- Sn₄Mn [Fmmm]: r2SCAN meta-GGA total magnetic moment per atom 0.00 Bohr magnetons per atom
- ordered Na₁.₅Li₀.₅ZnGeSe₄ [P1]: r2SCAN meta-GGA cell volume per atom 26.4 Å3/atom
- ordered Cs₀.₂₅K₀.₇₅HO [P1]: r2SCAN meta-GGA electron effective mass 0.44 m0
- ordered Hg₀.₂₅Zn₀.₇₅Se₀.₂₅S₀.₇₅ [Pmm2]: GGA-PBEsol electron effective mass 0.11 m0
- In₂SrBa₂O₆ [C2/m]: r2SCAN meta-GGA ρ_calc 5.455 g/cc, ⟨d_NN⟩ 2.143 Å, unit cell dimension a 10.84 Å, b-axis lattice constant 6.455 Å, unit-cell edge length c 6.659 Å, cell angle beta (conventional cell) 115.9 degrees
- CaSr₂I₆ [P6̄2m]: HSE06 hybrid DFT theoretical band gap 3.77 eV
- AuBaSi₂Ge [I4mm]: GGA-PBEsol basal-plane ρλ 13.94 10⁻¹⁶ Ω m², ρ_0λ along c 69.22 10⁻¹⁶ Ω m², polycrystalline Poisson's ratio ν (Hill average) 0.262, longitudinal sound velocity v_l (polycrystalline) 4.327 km/s, polycrystalline transverse sound velocity 2.457 km/s, θ_D from elastic constants 295.8 K
- InZr₂ [P6₃/mmc]: r²SCAN+D3(BJ) formation energy -0.37 eV per atom
- NiIrCaP₂ [I4̄m2]: r2SCAN meta-GGA cell volume per atom 15.0 Å3/atom
- HfSe₂BrCl [P1]: HSE06+D3(BJ) formation energy -1.40 eV per atom
- GeS₂ [I4₁/amd]: vdW-DF3-opt1 cell volume per atom 20.6 Å3/atom; vs experiment: GeS2 (I-42d): volume 22.88 Å³/atom (diffraction)
- ordered Sc₀.₅In₀.₁₂₅Al₀.₃₇₅N [R3m]: r²SCAN+D3(BJ) electron effective mass 0.43 m0
- CoNiO₂ [R3̄m], +2.4% biaxial strain in the (0001) plane: MACE-MPA-0 (machine-learned potential) wavenumber of the lowest-lying optical phonon at the Brillouin zone centre (negative if imaginary) 132.6 cm-1
- GaNi₂CaSi [I4mm]: r2SCAN meta-GGA ρ_ab (phonon-limited, 300 K) 14.65 μΩ cm, 300 K lattice-scattering resistivity along c 16.41 μΩ cm, dimensionless electron–phonon coupling λ_el-ph 0.369, mean free path of electrons at 300 K 7.491 nm
- ordered Ge₀.₂₅Si₀.₇₅O₂ [P4̄]: GGA-PBEsol wavenumber of the lowest-lying optical phonon at the Brillouin zone centre (negative if imaginary) 36.35 cm-1
- Sn₃IrLa [I4mm]: r2SCAN meta-GGA (remark: without LO-TO splitting) maximum zone-center phonon frequency (no LO-TO splitting) 216 cm-1
- AgEuSeF [P4/nmm], +3% uniaxial strain along [110]: GGA-PBEsol total magnetic moment per atom 1.74 Bohr magnetons per atom
- ZnAuPtSr [R3m], on the lattice of SrPtCuZn: MACE-MPA-0 (machine-learned potential) wavenumber of the lowest-lying optical phonon at the Brillouin zone centre (negative if imaginary) 72.06 cm-1
- ordered In₀.₄Ga₀.₆As₀.₄Sb₀.₆ [R3m], +1% biaxial strain in the (10-10) plane: r2SCAN meta-GGA (remark: without LO-TO splitting) maximum zone-center phonon frequency (no LO-TO splitting) 246 cm-1
- ordered Mg₀.₅Zn₀.₅Te [P4̄m2], +2.4% uniaxial strain along [001]: DFT-LDA cell volume per atom 29.8 Å3/atom
- CdPbAs2 [P-4m2]: r2SCAN meta-GGA formation energy -0.06 eV per atom
- Cd2SnHgS2Te2 [Cm]: PET-OMat-S (machine-learned potential) (remark: doubtful: the cell and its end members may not have kept one structure) excess enthalpy over a mechanical mixture of Cm CdHgSTe and Cm CdSnSTe 24.98 meV/atom
- TaMo2N3 [Amm2]: vdW-DF2 theoretical band gap 0.00 eV
- AuBa [R3̄m], on the lattice of BaIr: r2SCAN meta-GGA (remark: doubtful) wavenumber of the lowest-lying optical phonon at the Brillouin zone centre (negative if imaginary) 49.67 cm-1
- PtSnZrS₆ [P3m1], +1.5% shear strain between [11-20] and [1-100]: r²SCAN+D3(BJ) theoretical band gap 0.82 eV
- YAsV₂O₈ [I4̄m2]: GGA-PBEsol electron effective mass 1.42 m0
- MnFr₂I₆ [Fm3̄m]: HISS cell volume per atom 45.1 Å3/atom
- GaSc₃ [Pm3̄m]: mBEEF electronic DOS in a window of about ±0.2 eV centered on the Fermi energy 1.701 states/eV per atom, mean Fermi speed 1.947 10⁵ m/s
- Ru₃Co [C2/m]: HSE06 hybrid DFT theoretical band gap 0.00 eV
- Al₃NiRu₂ [P3̄m1], +4.5% biaxial strain in the (0001) plane, other dimensions held: HSE06 hybrid DFT theoretical band gap 0.00 eV
- WV₄Hf [F4̄3m], on the lattice of TiV4W: HSE06 hybrid DFT theoretical band gap 0.00 eV
- Mg₂CaSe₃ [Immm]: GGA-PBEsol (remark: without LO-TO splitting) maximum zone-center phonon frequency (no LO-TO splitting) 245 cm-1